Calculated properties

hexagonal strontium manganite in P63/mmc / r2SCAN+U / largest atomic moment: 2.51 μB / magnetisation: 0.00 T / lead of parallel spins over the best other order: -71 meV per magnetic atom [experiment: SrMnO3 (Pm-3m): ordered moment = 2.6 μB (for Mn, 77 K, neutron diffraction)]
NiNb2Te2O10 in P-1 / r2SCAN+U / largest atomic moment: 1.72 μB / magnetisation: 0.00 T / lead of parallel spins over the best other order: -4 meV per magnetic atom
Bi6NpO12 in R-3 / r2SCAN meta-GGA (remark: the magnetic order is undecided) / largest atomic moment: 1.03 μB / magnetisation: 0.04 T / lead of parallel spins over the best other order: 0.0 meV per magnetic atom